formula; space group; case; theory; cell volume per atom [A^3/atom]; experimental value
orthorhombic SrAl₂O₄; Pnma; at 2.5 GPa; SevenNet-0 (machine-learned potential); 10.3; SrAl2O4 (P21) at ambient pressure: volume 13.71 Å³/atom (diffraction)
Rb2HfBrI5; I4mm; -; PET-MAD-S 1.6 (machine-learned potential); 41.9; -
tetragonal TaRu₂; I4/mmm; -; PET-OMat-S (machine-learned potential); 15.4; -
hexagonal YSF; P6̄m2; -; SevenNet-l3i5 (machine-learned potential); 16.9; YSF (P63/mmc): volume 19.75 Å³/atom (diffraction)